Simulation summary

Bi3SbTe6 (R-3m), R-3m order with 0% unlike pairs by HSE06 (remark: doubtful: it includes the strain energy of another functional's geometry) → energy difference ΔE with respect to the R3m ordered configuration -0.067 meV per atom
Ru4 Sb1 Sc3 (R-3m) by BEEF-vdW → DOS within ~0.2 eV of E_F 0.682 states/eV per atom
Au1 Nb6 Ni1 (Pm-3) by RPA@r2SCAN → formation enthalpy -0.06 eV per atom
Au1 Ga1 Sr2 (Amm2) by MACE-MPA-0 (machine-learned potential) (remark: doubtful: it relaxed to a cell whose proportions differ from the given one's by over 8%) → shear modulus (VRH average) 10.78 GPa, Hill Young's modulus E_H 28.68 GPa, Hill-averaged Poisson ratio 0.330, v_L (polycrystal) 2.668 km/s, transverse sound velocity v_t of the polycrystalline aggregate 1.344 km/s, elastic-constant Debye temperature T_D 143.2 K
Ag1 Cu2 Sb4 (R-3m) by mBEEF (remark: doubtful) → DOS within ~0.2 eV of E_F 0.475 states/eV per atom
Mo3 Ta4 (I4/mmm), -2% uniaxial deformation along [100] by r2SCAN-L → atomic volume 16.9 Å³ per atom
Mg1 Pb4 S1 Se4 (I4/m), +0.5% biaxial strain parallel to (001) by SG4 → harmonic mean of the directional hole effective masses 0.182 mₑ, energy relative to the unstrained structure 0.574 meV per atom, direction-averaged in-plane stress σ_ip (positive for tension) 0.729 GPa
ordered GaTe₀.₅Se₀.₅ (P6₃mc) by GW (G₀W₀@PBEsol) → calculated electronic band gap 1.05 eV [measured: GaTe0.5Se0.5 (alloy, monoclinic, C2/m): band gap 1.8 eV (nanostructure, photoluminescence)]
Al2 Co1 Mn1 Pd2 Ti2 (P-4m2) by r2SCAN (remark: doubtful: it includes the strain energy of another functional's geometry) → formation enthalpy -0.57 eV per atom
Cr2 Hf1 In1 (P4/mmm) by PET-OMat-S (machine-learned potential) (remark: not the ground state) → bulk elastic modulus 105 GPa
Mn2AlIn (P4/mmm) by PBEsol → atomic volume 14.6 Å³ per atom
Ag1 Nb1 O4 Zn1 (C2), C2 atomic arrangement by r2SCANh → calculated electronic band gap 2.41 eV
Ba2TlSbO6 (P4/mmm) by HSE06 → calculated electronic band gap 0.00 eV
zeta′-Au₅Sn, -3% biaxial strain parallel to (11-20) by OFR2 → DOS within ~0.2 eV of E_F 0.304 states/eV per atom
Chevrel-phase NpMo₆Se₈ (R-3), +1.5% biaxial strain parallel to (0001) by MGGAC → maximum local spin moment 3.248 μ_B
RuBi4Br2 (I4/m), +2% biaxial strain in the (110) plane by r2SCAN+D3(BJ) (remark: doubtful: the cells may differ in a second way, such as a distortion that only some of them made, so their differences needn't come from the stated change) → harmonic mean of the directional hole effective masses 2.931 mₑ, energy relative to the unstrained structure 2.123 meV per atom, direction-averaged in-plane stress σ_ip (positive for tension) 0.723 GPa
Ba2 O5 Y2 (P4/mmm) by PBEsol → average electron effective mass 0.69 mₑ
Bi5 O12 V2 (C2/m), FM spin arrangement by PBEsol → formation enthalpy -1.66 eV per atom
Ba1 Ni1 O5 Yb2 (Immm), +0.75% uniaxial deformation along [001] by HSE06 (remark: 4f moments left out) → maximum local spin moment 1.701 μ_B, energy relative to the unstrained structure 0.472 meV per atom, uniaxial normal stress (compression negative) 1.548 GPa
D022 NbPd3 (I4/mmm), +3% biaxial strain in the (110) plane by PBEsol → atomic volume 15.6 Å³ per atom [measured: unstrained NbPd3 (I4/mmm): volume 14.90 Å³/atom (diffraction)]
Ag2 Cd3 Sn1 (C2/m) by rSCAN → DOS within ~0.2 eV of E_F 0.307 states/eV per atom
Hf8NiCo3 (P4/mmm), +1.5% biaxial strain in the (001) plane by PBEsol → net spin moment 0.09 μB/atom
Mo1 O6 Ta2 Ti1 (R3) by r2SCAN → power reflection coefficient at 589 nm 41.43 %, 589 nm refractive index 3.132, k (589 nm) 2.077, 193 nm refractive index 2.049, k (193 nm) 0.786
Cr7S8 (C2/m) by v2-sregTM (remark: not the ground state) → DOS within ~0.4 eV of E_F 0.601 states/eV per atom, spin polarization near the Fermi level -6.26 %, maximum local spin moment 2.678 μ_B